When C10H2I2O2S2 (P21/c) at ambient pressure is measured, the volume is 16.37 Å³/atom (93 K, diffraction). Calculations on C10H2I2O2S2 (P21/c) (at 6 GPa) with r2SCAN+D3(BJ) yield a cell volume per atom of 13 Å³ per atom.

Calculations on HfPtTe4 (No. 12) with rSCAN yield an electronic density of states near the Fermi level (within about 0.2 eV) of 0.272 states/eV per atom.

Calculations on CaRhCoSnSi (No. 44) with SevenNet-0 (machine-learned potential) (remark: without LO-TO splitting) yield a top zone-centre optical mode of 399 cm-1.

With GGA-PBEsol, we obtain for ordered InAs0.2Sb0.8 (No. 82) a bulk modulus B of 45 GPa.

Measurements on TaO2 (I41/a) find a volume of 11.31 Å³/atom (diffraction). With HSE, we obtain for TaO2 (P21/c) a cell volume per atom of 12 Å³ per atom.

With rVV10, we obtain for Mo4SiC2P (P-6m2) a formation energy from the elements of -0.1 eV atom⁻¹.

Calculations on Cd2NiC10N4O8H14Cl4 (No. 2) with GGA-PBEsol yield a Debye characteristic temperature from elastic data of 280.9 K.

Calculations on Na2InGaTe4 (No. 42) with HSE yield an a of 8.814 Å, a unit cell dimension b of 8.811 Å, a lattice constant c of 14.94 Å, a calculated density of 4.242 g/cm3 and a mean NN distance of 2.768 Å.

With r²SCAN, we obtain for Sc8VCu2 (C2/m) a total magnetic moment per atom of 0.3 μB per atom.

Calculations on Co2PdFe4 (I4mm) (-1.6% biaxial strain in the (110) plane) with EAM (force field) yield a cell volume per atom of 12 Å³ per atom.

With DFT-LDA, we obtain for In2Ga2AsSb3 (No. 156) a formation energy from the elements of -0.1 eV atom⁻¹.

Calculations on Fe7Sn (No. 139) (on the lattice of Fe7Ge) with HSE yield a total magnetic moment per atom of 2.4 μB per atom.

Calculations on LaCu2O4 (No. 88) with SevenNet-l3i5 (machine-learned potential) yield a cell volume per atom of 12 Å³ per atom.

Calculations on Sc2GeO2 (I4/mmm) with r²SCAN yield a cell volume per atom of 16 Å³ per atom.

With revTPSS, we obtain for AgBi3As2Te2 (No. 115) an electronic density of states near the Fermi level (within about 0.2 eV) of 0.331 states/eV per atom.

Calculations on Y5AuIn4 (No. 123) with GGA-PBEsol yield a formation energy from the elements of -0.6 eV atom⁻¹.

When AgSbTe2 (Fm-3m) is measured, the band gap is 0.01 eV (very narrow gap, indirect). Calculations on AgSbTe2 (No. 65) with sX-LDA yield a computed band gap Eg of 0.0 eV.

With PBEsol+D3(BJ)-ATM, we obtain for CsUZrTe5 (No. 51) (+0.75% shear strain between [001] and [010]) (remark: doubtful) a total magnetic moment per atom of 0.2 μB per atom.

Calculations on Ag7Zn3 (No. 12) (-3% biaxial strain in the (001) plane, other dimensions held) with r²SCAN yield an electronic density of states near the Fermi level (within about 0.2 eV) of 0.226 states/eV per atom, an elastic strain energy of 23.36 meV atom⁻¹ and a direction-averaged in-plane stress σip (positive for tension) of -8.411 GPa.

In experiments on C38H22 (P21/c), a = 11.787, b = 5.957, c = 18.334 Å (single crystal, 173 K, single-crystal X-ray diffraction, on the paper's own axes). Calculations on C38H22 (No. 14) (at 2 GPa) with HSE06+D3 yield an a of 11.16 Å, a unit cell dimension b of 5.711 Å, a lattice constant c of 17.68 Å, a calculated density of 1.432 g/cm3, a mean NN distance of 1.154 Å and a distance from carbon to the closest atom in its first coordination shell of 1.078 Å.

Calculations on W3Se2Te4 (P-6m2) with r2SCAN+rVV10 yield a calculated density of 9.122 g/cm3, a mean NN distance of 2.660 Å, an a of 3.451 Å, a lattice constant c of 21.53 Å and an average of the 6 shortest interatomic distances from the W site of 2.661 Å.

With SOGGA, we obtain for La2Zn5Sn3 (No. 115) a formation energy from the elements of -0.3 eV atom⁻¹.

Calculations on Hf3Ta2WN6 (P3m1) (-3% uniaxial strain along [11-20]) with r²SCAN yield a mean lateral strain ε_lat of 0.787 %.

Calculations on NaBiS2 (No. 166) (on the lattice of AgBiS2) with GGA-PBEsol (remark: doubtful) yield a hole effective mass mh* harmonically averaged over directions of 1.607 mₑ.